Formula  Space group  Case  lab value  Functional  Remark  Result
PtSTe  -  atomically thin sheet  -  DFT (r2SCAN)  doubtful  ionisation energy 3.6 eV
mercury manganese telluride (HgMnTe2)  P-4m2, tetragonal  -  -  DFT (r2SCAN)  not the ground state  net magnetic moment μ 1.2 μB/atom
La-Mn-Au-Al compound La5Mn4AuAl15  I4mm, tetragonal  -  -  DFT-PBE  -  a-axis lattice constant 4.312 Å; lattice constant c 55.97 Å
niobium molybdenum nitride (NbMoN2)  P-3m1, trigonal  +2% uniaxial strain parallel to [0001]  -  MACE-MPA-0 (machine-learned potential)  -  elastic strain energy 9.781 meV per atom; axial stress under uniaxial loading (tensile positive) 15.05 GPa
platinum sulfide (PtS2)  P-3m1, trigonal  -  PtS2 (P-3m1): highest zone-centre phonon 343 cm⁻¹ (film, Raman)  GFN1-xTB (tight binding)  without LO-TO splitting  highest-frequency Γ mode without LO–TO splitting 270 cm⁻¹
La3Ti2N3O4  I-4m2  -3% biaxial strain in the (001) plane  -  DFT-PBEsol  -  V/N 13 Å³ per atom
γ-Ge3N4  Fd-3m, cubic  under biaxial strain of +1.5% in the (001) plane, other dimensions fixed  -  PET-MAD-S 1.6 (machine-learned potential)  -  lowest ω_opt(Γ) (< 0 if imaginary) 139.9 cm⁻¹
ordered MgZr0.5Ti0.5O3  Amm2, orthorhombic  -  -  DFT-PBE  -  formation energy per atom -2.8 eV atom⁻¹